Compound; Symmetry; Case; Theory; Remark; Result; measured
F6 K1 Na1 Zn2; Fm-3m, no. 225; -; DFT (LDA); doubtful: it includes the strain energy of another functional's geometry; E_f -2.6 eV atom⁻¹; -
As1 Cu2; P4/nmm, no. 129; -; DFT-PBE; -; near-Fermi-level density of states (DOS, window half-width ≈ 0.4 eV) 0.301 states/eV per atom; -
MgZnO2; R3m; (11-20) surface, 8.1 Å film; DFT-PBEsol; -; electron affinity (EA) 3.7 eV; -
Ge1 O4 Si1 (110); C2221, no. 20; thickness t = 15.2 Å; MACE-MPA-0 (machine-learned potential); -; surface energy per unit area 0.9 J/m^2; -
HfTe2; P-3m1; neutral Hf vacancy, 27-atom cell, Hf-rich; MACE-MPA-0 (machine-learned potential); doubtful: it includes the strain energy of another functional's geometry; formation enthalpy 3.8 eV; -
Ag1 Br2 Cu1; P-4m2, no. 115; Te_{Br} defect, sublattice concentration 1/16; AM05; -; "calculated largest spacing between adjacent energy levels near the Fermi level 0.498 eV; calculated occupied-unoccupied gap 0.000 eV"; -
Ca4SiGe; P4/mmm; -; SevenNet-0+D3(BJ) (machine-learned potential); -; atomic volume 30 Å³/atom; -
Al1 In2 N8 Sc4 Y1; C2/m, no. 12; -; PET-MAD-S 1.6 (machine-learned potential); -; atomic volume 12 Å³/atom; -
C1 N2 Ta3 (010); Amm2, no. 38; thickness t = 4.6 Å; DFT-PBE; doubtful: it includes the strain energy of another functional's geometry; surface energy per unit area 3.4 J/m^2; -
Cu1 Ni1 (110); C2/m, no. 12; thickness t = 4.7 Å; MACE-MPA-0 (machine-learned potential); -; surface energy per unit area 2.0 J/m^2; -
Li2 O6 Sb1 Ta1; R-3, no. 148; -; PW91; -; average electron effective mass 0.62 m_0; -
theta-Al2O3; C2/m; (001) surface, 16.5 Å film; DFT-PBE; -; IP 6.5 eV; -
Ge4H; -; sheet, with Br for the outermost H; SCAN; -; electron affinity (EA) 5.3 eV; -
Mo1 S6 W2; -; neutral Mo_{W} defect (site 1 of 2) in a sheet, 27-atom host supercell; HSE06@PBE; -; "calculated largest spacing between adjacent energy levels near the Fermi level 2.424 eV; calculated occupied-unoccupied gap 2.424 eV"; -
Ge1 Ir1 Pt1 Si1; Pmn21, no. 31; -; MACE-MPA-0 (machine-learned potential); -; bulk elastic modulus 192 GPa; -
Ba2H3NO6; P-62m; neutral O vacancy (3-fold site), 24-atom cell, from the pure elements; MACE-MPA-0 (machine-learned potential); doubtful; formation enthalpy 1.5 eV; -
InGaP2; P3m1; (11-20) surface, 6.0 Å film; HSE06@PBE; -; electron affinity (EA) 4.2 eV; -
Co1 Ge1 Ni1 Si3 (11-20); R3m, no. 160; thickness t = 3.8 Å; DFT (r2SCAN); -; work function φ 4.7 eV; -
Co4 Nb4 Pb1 Sn3; P-43m, no. 215; -; DFT-PBEsol; -; bulk elastic modulus 170 GPa; -
In5 P4 Sb1 (11-20); R3m, no. 160; thickness t = 4.2 Å; vdW-DF-cx; -; IP 5.2 eV; -
Cs1 K1; P4/mmm, no. 123; -; DFT-PBEsol; -; "near-Fermi-level density of states (DOS, window half-width ≈ 0.2 eV) 0.943 states/eV per atom; mean magnitude of the group velocity on the Fermi surface 4.914 10⁵ m/s"; -
Hf1 N3 Ti2; P-3m1, no. 164; Se_{N} defect (next to 3 Hf and 3 Ti), sublattice concentration 1/12; DFT-PBE; -; "lattice constant a 3.155 angstrom; c lattice constant 7.640 angstrom; average distance from the dopant site to its 6 nearest neighbors 2.464 angstrom; relative change in mean atomic volume 6.148 %"; -
Mo1 Na1 O1 S1 (11-20); R3m, no. 160; thickness t = 4.6 Å; DFT-PBEsol; -; "mean nearest-neighbor separation 2.144 angstrom; slab thickness between the outermost nuclei 4.358 angstrom; shortest interatomic distance 1.909 angstrom"; -
orthorhombic GeS; Pnma; sheet, 2 layers; DFT (LDA); -; calculated lowest direct bandgap 1.403 eV; bulk GeS (Pnma): smallest direct gap = 1.6 eV (single crystal, room-temperature absorption)